{"formula": "orthorhombic LaNi12B6", "sg": "Cmc21, no. 36", "xc": "HSE06", "mean atomic volume [Å^3/atom]": 10.1, "experimental value": "volume 10.37 Å³/atom (diffraction)"}
{"formula": "chalcopyrite CdSiAs2", "xc": "PBEsol", "mean atomic volume [Å^3/atom]": 23.6}
{"formula": "gamma-Si3N4", "sg": "Fd-3m, no. 227", "xc": "r²SCAN-L", "mean atomic volume [Å^3/atom]": 8.3, "experimental value": "Si3N4 (P63/m): volume 10.39 Å³/atom (200 K, diffraction)"}
{"formula": "anti-La2O3-type Mg3Sb2", "xc": "HSE06", "mean atomic volume [Å^3/atom]": 26.1, "experimental value": "volume 26.18 Å³/atom (diffraction)"}
{"formula": "double perovskite Ca3WO6", "xc": "BEEF-vdW", "mean atomic volume [Å^3/atom]": 13.3, "experimental value": "volume 12.91 Å³/atom (diffraction)"}
{"formula": "rutile-type CoF2", "xc": "HSEsol", "mean atomic volume [Å^3/atom]": 11.3, "experimental value": "volume 11.68 Å³/atom (diffraction)"}
{"formula": "monoclinic Ba2B6O9(OH)4", "sg": "P21, no. 4", "xc": "AM05", "mean atomic volume [Å^3/atom]": 10.0, "experimental value": "volume 9.86 Å³/atom (296 K, diffraction)"}
{"formula": "cubic Co2MnSn", "sg": "Fm-3m, no. 225", "xc": "LAK", "mean atomic volume [Å^3/atom]": 14.2, "experimental value": "volume 13.57 Å³/atom (diffraction)"}
{"formula": "Heusler Ni2ZrAl", "xc": "rev-vdW-DF2", "mean atomic volume [Å^3/atom]": 14.2}
{"formula": "L12 ZrRh3", "sg": "Pm-3m", "xc": "r²SCAN+rVV10", "mean atomic volume [Å^3/atom]": 15.0, "experimental value": "volume 15.14 Å³/atom (diffraction)"}
{"formula": "HgIn2Se4", "sg": "I-4", "xc": "SCAN", "mean atomic volume [Å^3/atom]": 29.0, "experimental value": "volume 28.00 Å³/atom (diffraction)"}
{"formula": "minium (Pb3O4)", "xc": "HSEsol", "mean atomic volume [Å^3/atom]": 18.1, "experimental value": "volume 18.20 Å³/atom (293 K, diffraction)"}
{"formula": "kieserite-type FeSO4·H2O", "xc": "PBE0", "mean atomic volume [Å^3/atom]": 10.4, "experimental value": "volume 10.12 Å³/atom (193 K, diffraction)"}
{"formula": "LaOs4Sb12", "sg": "Im-3", "xc": "rVV10", "mean atomic volume [Å^3/atom]": 25.5}
{"formula": "monoclinic KClO3", "sg": "P21/m, no. 11", "xc": "r²SCANh", "mean atomic volume [Å^3/atom]": 17.0, "experimental value": "volume 17.05 Å³/atom (diffraction)"}
{"formula": "Sm-211 (BaSm2CuO5)", "xc": "revPBE+D3", "mean atomic volume [Å^3/atom]": 14.5, "experimental value": "volume 14.42 Å³/atom (diffraction)"}